Calculated properties

tetragonal PbSnGeBr6 (P4_2nm) | r2SCAN+rVV10 | atomic volume 34.3 Å3/atom
Ca2ScIr4Ge3 (P-4m2) | r²SCAN | atomic volume 18.5 Å3/atom
C6H6ClN (P21/c) | r2SCAN+rVV10 | atomic volume 10.2 Å3/atom [observed: volume 10.88 Å³/atom (200 K, diffraction)]
orthorhombic TaNb2Mo2 (Cmcm) | r²SCAN | atomic volume 16.9 Å3/atom
tetragonal Sc2Ga2Al (P4/mbm) | r²SCAN | atomic volume 18.6 Å3/atom
Heusler ScNi2Sn (Fm-3m) | r²SCAN | atomic volume 15.0 Å3/atom [observed: volume 15.10 Å³/atom (diffraction)]
monoclinic Ag2MgP2S6 (C2/c) | r2SCAN+rVV10 | atomic volume 20.8 Å3/atom
rhombohedral BaNi(CO3)2 (R-3m) | r2SCAN+U | atomic volume 12.1 Å3/atom
orthorhombic CoPtGe2 (Pmc2_1) | r²SCAN | atomic volume 14.6 Å3/atom
orthorhombic CaYbInSe4 (Pnma) | r2SCAN+rVV10 | atomic volume 28.8 Å3/atom
cubic Cs2KAmBr6 (Fm-3m) | r2SCAN+rVV10 | atomic volume 40.7 Å3/atom
Tl3Np3ZrS8 (R-3m) | r2SCAN+rVV10 | atomic volume 27.7 Å3/atom
monoclinic Ag3InS3 (P2_1/c) | r²SCAN | atomic volume 21.9 Å3/atom
monoclinic K4(H6TeO6)(P4O12)·2H2O (C2/c) | r²SCAN | atomic volume 12.0 Å3/atom [observed: volume 12.07 Å³/atom (diffraction)]
tetragonal Li2AcAlO4 (I-42m) | r²SCAN | atomic volume 11.9 Å3/atom
orthorhombic Y4Zn3Al (Pmmm) | r²SCAN | atomic volume 22.9 Å3/atom
monoclinic Ag2CdIn2 (C2/m) | r²SCAN | atomic volume 21.9 Å3/atom
orthorhombic VPd4Au (Pmmm) | r²SCAN | atomic volume 15.1 Å3/atom
triclinic RbCu2HgCl6 (P-1) | r2SCAN+U+rVV10 | atomic volume 24.6 Å3/atom
monoclinic Ag2CuZnF6 (P2_1/c) | r2SCAN+U | atomic volume 12.4 Å3/atom
Y5Rh4Pt (P4/mmm) | r²SCAN | atomic volume 20.2 Å3/atom
monoclinic NaAg2PtBr8 (P2/m) | r2SCAN+rVV10 | atomic volume 26.8 Å3/atom
rhombohedral Mg2Ir3Ga2 (R-3m) | r²SCAN | atomic volume 15.8 Å3/atom
orthorhombic Cs2Li2RhO4 (Immm) | r²SCAN | atomic volume 16.1 Å3/atom